Computed values

1. Nb in Fddd, at 3 GPa: PET-MAD-S 1.6 (machine-learned potential) cell volume per atom 18 Å^3/atom [lab value: Nb (Im-3m) at ambient pressure: volume 17.98 Å³/atom (diffraction)]